Computed values

Formula & Space group & System & lab value & Theory & Remark & Result \\
\hline
SnGe9 & Cm & neutral O interstitial, 30-atom cell & - & GGA-PBEsol & - & density of states within about 0.4 eV of the Fermi level 0.061 states/eV per atom \\
rutile-type ruthenium oxide & - & Bi$_{Ru}$ defect, 12.5% Bi doping & - & r²SCAN & - & density of states within about 0.4 eV of the Fermi level 0.574 states/eV per atom \\
SrCu4As2 & R-3m & S substituting for As, 25% S & - & GGA-PBE & - & density of states within about 0.4 eV of the Fermi level 0.237 states/eV per atom \\
CsCl-type CoFe & - & V$_{Fe}^{0}$ defect, 32-atom supercell & - & GGA-PBE & - & density of states within about 0.4 eV of the Fermi level 0.563 states/eV per atom; spin polarisation near the Fermi level -47.69 %; net spin moment of the cell 69.45 μB; largest spin moment on one atom 2.868 μB \\
ZrTiN2 & Pmmn & - & - & GGA-PBEsol & - & density of states within about 0.4 eV of the Fermi level 0.381 states/eV per atom \\
β-Ti$_{3}$Au & - & - & - & DFT-LDA & - & density of states within about 0.4 eV of the Fermi level 1.153 states/eV per atom \\
WVC2 & Pmm2 & - & - & r²SCAN & - & density of states within about 0.4 eV of the Fermi level 0.619 states/eV per atom \\
Fe & Cmcm & under +1.5% of biaxial strain in the (10-10) plane & - & GGA-PBE & doubtful & density of states within about 0.4 eV of the Fermi level 1.432 states/eV per atom \\
L10 NiFe & P4/mmm, No. 123 & Mn$_{Fe}$ defect, 1/16 substitution & - & GGA-PBEsol & - & density of states within about 0.4 eV of the Fermi level 0.862 states/eV per atom; spin polarisation near the Fermi level -15.72 %; net spin moment of the cell 49.84 μB; largest spin moment on one atom 2.581 μB \\
L12 MnZn$_{3}$ & Pm$\bar{3}$m, No. 221 & H$_{i}^{0}$ defect, 32-atom supercell & - & GGA-PBE & not the ground state & density of states within about 0.4 eV of the Fermi level 0.525 states/eV per atom; spin polarisation near the Fermi level -26.61 %; net spin moment of the cell 21.46 μB; largest spin moment on one atom 2.969 μB \\
Ti$_{3}$NbC$_{4}$ & Pm$\bar{3}$m, No. 221 & - & Ti0.75Nb0.25C (alloy, Fm-3m): Young's modulus 497 GPa (nanoindentation) & r²SCAN & - & density of states within about 0.4 eV of the Fermi level 0.225 states/eV per atom; shear modulus (Hill average) 201.8 GPa; Young's modulus (Hill average) 487.4 GPa; Poisson's ratio (Hill average) 0.208; longitudinal speed of sound in a polycrystal 9.833 km/s; transverse speed of sound in a polycrystal 5.973 km/s \\
La$_{2}$Pd$_{5}$Au$_{5}$ & P$\bar{3}$m1, No. 164 & V$_{Au}^{0}$ defect (8-fold site), 36-atom supercell & - & GGA-PBE & - & density of states within about 0.4 eV of the Fermi level 0.447 states/eV per atom \\